LaRbSe₂ (space group R-3m, #166) / HSE06 / calculated least direct gap 3.39 eV
Th₂N₂Te (space group I4/mmm, #139) / HSE06 / calculated least direct gap 2.34 eV
CuBeBr3 (space group P2221) / HSE06 / calculated least direct gap 3.50 eV
ordered PaCBr₀.₅Cl₀.₅ (space group P4mm, #99) / BEEF-vdW / calculated least direct gap 1.25 eV
2H-AlCuO₂ (space group P6₃/mmc, #194) / HSE06 / calculated least direct gap 3.94 eV / density 5.11 g/cm³ / energy above competing phases -35 meV/atom [experiment: AlCuO2 (rhombohedral, R-3m): density 5.104 g/cm³ (X-ray)]
Ra3Ac4O9 (space group R3) / r2SCAN / calculated least direct gap 2.80 eV
AlInS₃ (space group P6₃mc, #186) / HSE06 / calculated least direct gap 2.80 eV / density 3.43 g/cm³ / energy above competing phases 46 meV/atom
ordered inverse spinel SnMg₂O₄ (space group P4₁22, #91) / r2SCAN / calculated least direct gap 3.87 eV
half-Heusler MgLiSb / HSE06 / calculated least direct gap 2.47 eV
GaCa₃N₃ (space group P6₃/m, #176) / HSE06 / calculated least direct gap 2.14 eV
CsHS (space group I4/m, #87) / HSE06 / calculated least direct gap 4.56 eV
WAg₂Te₄ (space group I-42m, #121) / HSE06 / calculated least direct gap 1.22 eV
Sn₂SrS₃ (space group I4/mmm, #139) / r2SCAN / calculated least direct gap 0.39 eV
ordered Rb₀.₅Li₀.₅LaO₂ (space group R3m, #160) / r2SCAN / calculated least direct gap 3.90 eV
InGeBO₅ (space group C2/c, #15) / HSE06 / calculated least direct gap 4.55 eV
Pb₂TlBrCl₆ (space group P2₁/m, #11) / r²SCAN+rVV10 / calculated least direct gap 2.25 eV
Mg₂K₃F₇ (space group I4/mmm, #139) / r2SCAN / calculated least direct gap 7.87 eV
InOF (space group Fddd) / HSE06 / calculated least direct gap 3.11 eV
AgIO₄ (space group I4₁/a, #88) / HSE06 / calculated least direct gap 1.79 eV
Ca2CeO4 (space group Pbam) / HSE06 / calculated least direct gap 4.17 eV
Tl₈Si₃Te₃Se₇ (space group P1, #1) / HSE06+D3 / calculated least direct gap 1.42 eV / density 7.10 g/cm³ / energy above competing phases 35 meV/atom
BeCa₂H₆ (space group Fm-3m, #225) / HSE06 / calculated least direct gap 2.12 eV
LaTeS (space group Cmce, #64) / HSE06 / calculated least direct gap 1.86 eV
YLaS₃ (space group Pnma, #62) / HSE06 / calculated least direct gap 3.40 eV [experiment: YLaS3 (P21/m): band gap 2.0 eV (at an unstated temperature)]